| compound | symmetry | system | theory | average volume per atom [A^3/atom] | measured |
|---|---|---|---|---|---|
| Nb2WCN2 | P3m1 | +1.6% uniaxial strain along [0001] | GGA-PBE | 11.0 | - |
| PbGeSi2O8 | C2 | - | r²SCAN | 14.9 | - |
| elemental silicon | Ia-3 | - | GFN1-xTB (tight binding) | 20.2 | volume 18.26 Å³/atom (diffraction) |
| CdZn3S2Te2 | Cmm2 | +1.5% uniaxial strain along [001] | GGA-PBE | 26.5 | - |
| TiO2 | P3221 | - | Buckingham (force field) | 21.4 | TiO2 (P42/mnm): volume 10.41 Å³/atom (diffraction) |
| TaVNbCN2 | Amm2 | +3% biaxial strain in the (010) plane | GGA-PBEsol | 11.1 | - |
| Pt5Pd3Si8 | Pm | +1% uniaxial strain along [001] | GGA-PBEsol | 14.8 | - |
| ReWS2Se2 | P3m1 | - | PBE+D3(BJ) | 18.3 | - |
| AuCu2 | P-3m1 | - | PET-OMAD-S (machine-learned potential) | 13.6 | - |
| Li4TaFe3O8 | P2 | - | PBE+U | 9.9 | - |
| wurtzite carborundum | - | at 15 GPa | SevenNet-0 (machine-learned potential) | 9.9 | SiC (P63mc) at ambient pressure: volume 10.34 Å³/atom (diffraction) |
| ordered Ta0.5Nb0.5C | P-6m2 | - | PET-OMat-S (machine-learned potential) | 11.7 | - |
| Hf2WMo3N6 | P3m1 | - | r²SCAN | 10.6 | - |
| SnSi2O6 | C222 | - | rigid-ion Morse (force field) | 16.8 | - |
| SrMgTe4 | P21/c | - | GGA-PBE | 35.0 | - |
| ordered In0.75Al0.25As | Cm | - | LDA | 25.9 | - |
| Y3In2Al3N8 | Cm | -2.4% biaxial strain in the (001) plane | SevenNet-0 (machine-learned potential) | 12.1 | - |
| HfO2 | P42/nmc | -1% uniaxial strain along [001] | PET-OMAD-S (machine-learned potential) | 10.8 | unstrained HfO2 (P21/c): volume 11.53 Å³/atom (diffraction) |
| manganese ditelluride | Pa-3 | - | GGA-PBE | 24.5 | volume 27.89 Å³/atom (diffraction) |
| In5AlN2Sb4 | P3m1 | - | PET-OMAD-S (machine-learned potential) | 26.4 | - |
| ZnSiN2 | R-3m | - | MACE-MPA-0 (machine-learned potential) | 8.9 | - |
| cubic Rb3Bi | Fm-3m | +0.75% uniaxial strain along [111] | r²SCAN | 45.8 | - |
| ordered Mg0.4Zn0.6O | Imm2 | +3% biaxial strain in the (010) plane | r²SCAN | 12.3 | - |
| rhombohedral double perovskite Ba2LaIrO6 | - | +1.2% biaxial strain in the (0001) plane | GGA-PBE | 16.3 | - |